Calculated properties

monoclinic CaO2 in C2/c by HSE06 hybrid DFT -> calculated energy band gap 5.48 eV
GdTiO3 in Pnma by HSE06 hybrid DFT -> magnetic moment 1.20 μB/atom; vs experimental value: saturation moment per atom = 1.2 μB (single crystal, magnetometry)